Formula, Symmetry, System, Method, Remark, Result, experiment
ordered Al₀.₅Ga₀.₅As₀.₂₅P₀.₂₅Sb₀.₅, Pm, -, DFT (r2SCAN), -, volume 25 Å^3/atom, -
AlW2, Fmmm, "(001) surface, 13.1 Å film", DFT (PBE), -, calculated energy band gap 0.0 eV, -
ordered In₀.₂₅Ga₀.₇₅Sb₀.₂₅P₀.₇₅, R3m, -, DFT (r2SCAN), -, bulk modulus 71 GPa, -
AlAu (0 0 1) surface, Pnma, 9.4 Å thin film, DFT (PBEsol), -, electron work function 4.3 eV, -
epsilon-dititanium nitride (0 0 1) surface, -, 7.6 Å thin film, DFT (PBEsol), -, electron work function 3.2 eV, -
PtCu2, P-3m1, "(11-20) surface, 5.4 Å film", DFT (PBE), -, γ_surf 1.7 J/m^2, -
Co₃Si (0001) surface, P6₃/mmc, 5.9 Å thin film, DFT (PBE), -, electron work function 4.8 eV, -
3R-WS2, R3m, "sheet, 2 layers", PBE0@PBE, doubtful, electron affinity χ 3.2 eV, -
Ba2ZrNbO6, P4/mmm, "Cl substituting for O (next to 2 Zr), 8.33% Cl", LAK, -, DOS within ~0.4 eV of EF 0.256 states/eV per atom, -
ordered InSe₀.₇₅S₀.₂₅, Cm, "nanosheet, 2L", HSE06@PBE, -, calculated energy band gap 1.7 eV, -
SnGeSeTe, Pm, "sheet, 2 layers", r2SCAN+rVV10, doubtful, effective mass of electrons 1.40 m_e, -
ordered SnS₁.₂₅Se₀.₇₅, Cm, "neutral V(Se) center (site 2 of 2), cell size N_atoms = 24", PBE+D3(BJ), -, net spin magnetic moment per cell 0.000 Bohr magnetons; maximum local spin moment 0.000 Bohr magnetons, -
ordered LuAl₀.₇₅Ga₀.₂₅O₃, R3, -, MACE-MPA-0 (machine-learned potential), -, volume 11 Å^3/atom, -
BeSe₅Zn₄ (1 0 0) surface, I4̄m2, 7.9 Å thin film, DFT (PBE), -, electron affinity χ 3.7 eV, -
hcp Ge, P63/mmc, -, PET-OMat-S (machine-learned potential), -, volume 19 Å^3/atom, Ge (Fd-3m): volume = 22.63 Å³/atom (diffraction)
Al₅GaN₆ (101̄0) surface, P31m, 14.1 Å thin film, DFT (PBEsol), -, γ_surf 2.4 J/m^2, -
zinc-blende TiC, F-43m, "(110) surface, 5.0 Å film", DFT (r2SCAN), doubtful: it includes the strain energy of another functional's geometry, γ_surf 2.1 J/m^2, TiC (Fm-3m): mean surface energy = 1.19 J/m² (face)
B₄FeNi₃, Pm, -, DFT (PBE), doubtful: it includes the strain energy of another functional's geometry, mixing enthalpy with respect to Pnma FeB and Pnma NiB -18.46 meV atom⁻¹, -
TiNb4AlC2, P-6m2, "(11-20) surface, 7.7 Å film", vdW-DF-cx, -, DOS within ~0.2 eV of EF 0.757 states/eV per atom, -
CoFe₄ (0 0 1) surface, C2/m, 10.3 Å thin film, RPBE, doubtful, electron work function 4.5 eV, -
ordered Sr₀.₂₅Ca₀.₇₅Mg₂, P3m1, -, MACE-MPA-0 (machine-learned potential), -, formation enthalpy -0.1 eV/atom, -
TaW, -, "(100) slab, roughly 11 Å in thickness, outermost W sites occupied by Nb", DFT (PBEsol), -, electron work function 4.0 eV, -
SnPtSe4, P-3m1, "neutral Sn interstitial, 24-atom cell, from the pure elements", PBE+D3(BJ), -, formation energy E_f 1.1 eV, -
hexagonal cesium magnesium chloride (112̄0) surface, P6₃/mmc, 11.2 Å thin film, DFT (PBE), -, average distance from each atom to its closest neighbor 2.701 angstrom; distance between the top and bottom atomic planes of the slab 10.71 angstrom; minimum nearest-neighbour distance 2.450 angstrom, -
Ge₂Si₄W₃ (0 1 0) surface, Fmm2, 20.6 Å thin film, DFT (PBE), -, electron work function 4.3 eV, -
ilmenite NiTiO3, R-3, "neutral Ni interstitial, 40-atom cell", DFT (PBE), doubtful, net spin magnetic moment per cell 16 Bohr magnetons, -
SiTaTiZn, Fmmm, -, RPBE, -, DOS within ~0.4 eV of EF 0.550 states/eV per atom, -
GaInS₃, R3c, -, DFT (r2SCAN), -, vL (polycrystal) 4.894 km/s; isotropic aggregate VS 2.196 km/s; Debye temperature from elastic constants 270.8 K, -
polar orthorhombic hafnium oxide, Pca2₁, "neutral V(O) center (3-fold site), in the oxygen-rich limit, using a cell of 24 atoms", SevenNet-0+D3(BJ) (machine-learned potential), -, formation energy E_f 7.4 eV, -
ordered Cd₀.₂Hg₀.₄Zn₀.₄Te, Imm2, "neutral Hgᵢ center, 30-atom simulation cell, with respect to the elemental phases", MACE-MPA-0 (machine-learned potential), doubtful, formation energy E_f 1.2 eV, -
CoFe₂Ni (1 1 0) surface, P4/mmm, 8.1 Å thin film, DFT (LDA), -, average distance from each atom to its closest neighbor 2.350 angstrom; distance between the top and bottom atomic planes of the slab 6.261 angstrom; minimum nearest-neighbour distance 2.337 angstrom, -
HgMgS2, P3m1, "neutral S vacancy (next to 3 Hg and 1 Mg), 36-atom cell, from the pure elements", DFT (PBEsol), doubtful: it includes the strain energy of another functional's geometry, formation energy E_f 1.9 eV, -